{"formula": "AlB2-type TiB2", "sg": "P6/mmm", "xc": "GGA-PBEsol", "atomic volume [Å³/atom]": 8, "expt.": "volume 8.55 Å³/atom (diffraction)"}
{"formula": "ordered Ta₀.₅Nb₀.₅N", "sg": "Pmm2, orthorhombic", "case": "at 10 GPa", "xc": "DFT-LDA", "atomic volume [Å³/atom]": 10}